DFT results

[HSE06] O6PbSnSr2 [P2_1/c, no. 14], Bi replacing Pb, sublattice concentration 1/4: calculated widest gap near the Fermi level = 1.796 eV, calculated gap between filled and empty levels = 0.000 eV
[r2SCAN] CdLi2S4Si [I-4, no. 82], vanadium replacing Si, sublattice concentration 1/4: calculated widest gap near the Fermi level = 1.092 eV, calculated gap between filled and empty levels = 0.426 eV [experimental value: undoped CdLi2S4Si (Pmn21): band gap 3.76 eV]